Computed values

| crystal | space group | system | functional | remark | result | experimental value |
|---|---|---|---|---|---|---|
| SnCu | R-3m | - | GAM | doubtful: it relaxed to a cell whose proportions differ from the given one's by over 8% | average volume per atom 19 Å³/atom | SnCu (P63/mmc): volume 19.33 Å³/atom (diffraction) |
| Sb3AlNAs3 | Cm | +3% biaxial strain parallel to (001) | SOGGA | without LO-TO splitting | highest Γ-point phonon frequency 659 cm⁻¹ | - |
| Pt4TiGa3Ge4 | P-43m | - | r2SCAN+SOC | - | average volume per atom 18 Å³/atom | - |
| ZrSc5Ru2Pt4 | I4/mmm | - | SG4 | - | density of states within about 0.4 eV of the Fermi energy 0.558 states/eV per atom; mixing enthalpy with respect to P4/mmm Sc3RuPt2 and P4/mmm Zr3RuPt2 19.72 meV/atom | - |
| ScPt2Zn3 | P6/mmm | +1% biaxial strain parallel to (0001) | PBEsol | - | density of states within about 0.2 eV of the Fermi energy 0.554 states/eV per atom; strain energy E_s 2.445 meV/atom; average in-plane stress (tensile positive) 2.332 GPa | - |
| HfScZnGa | F-43m | - | HSE06 | - | density of states within about 0.2 eV of the Fermi energy 0.346 states/eV per atom; mean carrier speed at the Fermi energy 3.970 10⁵ m/s | - |
| NiO | Cmcm | - | PBEsol+SOC | - | net spin moment 0.0 μB/atom | - |
| K2YBiSeS3 | Pm | - | r²SCAN | - | average volume per atom 27 Å³/atom | - |
| MgHgO2 | R-3m | - | LDA | - | effective mass of electrons 0.37 mₑ | - |
| BePb3S4 | C2/m | - | PBEsol | - | isotropic aggregate V_S 1.650 km s⁻¹; θ_D from elastic constants 187.3 K | - |
| Nb5Ag | Cmmm | with the lattice vectors of Nb5Cu | r²SCAN | - | lowest ω_opt(Γ) (< 0 if imaginary) 109.7 cm⁻¹ | - |
| ZrGaAl2 | I4/mmm | at 15 GPa | rVV10 | - | density of states within about 0.2 eV of the Fermi energy 0.299 states/eV per atom; mean carrier speed at the Fermi energy 6.715 10⁵ m/s | - |
| rhombohedral KNbO3 | R3m | - | PBEsol | - | average volume per atom 13 Å³/atom | KNbO3 (P4mm): volume 12.98 Å³/atom (diffraction) |
| Mg3Hg4S5Se2 | R3m | - | r²SCAN | - | calculated band gap 0.6 eV | - |
| PdNb2S4Se2 | C2/m | - | MGGAC | - | density of states within about 0.4 eV of the Fermi energy 0.145 states/eV per atom | - |
| Ag2SiSe3 | Imm2 | - | r²SCAN | without LO-TO splitting | highest Γ-point phonon frequency 457 cm⁻¹ | - |
| SrZnInSi2 | Imm2 | - | rSCAN | - | ΔE_f -0.2 eV per atom | - |
| Sc2AsPSe8 | C2 | - | r2SCAN+D3(BJ) | - | average volume per atom 25 Å³/atom | - |
| antifluorite Li2S | Fm-3m | - | PBEsol | - | ΔE_f -1.4 eV per atom | formation enthalpy -441.4 kJ/mol (298.15 K) |
| Ga4SnSb2Te | I-42m | under an applied pressure of 2 GPa | PBEsol | without LO-TO splitting | highest Γ-point phonon frequency 244 cm⁻¹ | - |
| MgZrF6 | Fm-3m | - | WC | - | calculated band gap 6.9 eV | - |
| MgAg2 | C2/c | - | PBEsol | - | calculated band gap 0.0 eV | - |
| GaAl2P2As | P3m1 | under an applied pressure of 1.5 GPa | GFN1-xTB (tight binding) | - | average volume per atom 21 Å³/atom | - |
| BaIrSiO6 | P312 | - | SevenNet-l3i5 (machine-learned potential) | - | average volume per atom 14 Å³/atom | - |
| MgHg3ZnTe5 | R3m | under an applied pressure of 3 GPa | PET-OMat-S (machine-learned potential) | - | average volume per atom 33 Å³/atom | - |
| AuAlS2 | P2/c | +1.5% uniaxial deformation along [001] | PBEsol | without LO-TO splitting | highest Γ-point phonon frequency 438 cm⁻¹ | - |
| Hg5Se2Te3 | R3m | - | PBEsol | - | lowest ω_opt(Γ) (< 0 if imaginary) 16.07 cm⁻¹ | - |
| CaAgAsO4 | I-4 | - | MACE-MPA-0 (machine-learned potential) | - | ΔE_f -1.8 eV per atom | - |
| Mg2AuAlTe4 | I-42m | - | PBEsol | - | average volume per atom 31 Å³/atom | - |
| K2MnI5Br | I4mm | - | HSE06 | - | density of states within about 0.2 eV of the Fermi energy 0.189 states/eV per atom; spin polarization ratio near the Fermi energy 50.65 %; largest local spin magnetic moment μ_spin 3.926 Bohr magnetons | - |
| In4GaSb5 | Imm2 | -1.2% biaxial strain parallel to (001) | r²SCAN | doubtful: the gap is so narrow that the bands may be crossed or inverted | calculated band gap 0.1 eV | unstrained Ga0.2In0.8Sb (alloy, F-43m): band gap 0.23 eV (polycrystal, 300 K, electrical and optical) |
| YPdZn2Al | Imm2 | - | r²SCAN | - | average volume per atom 18 Å³/atom | - |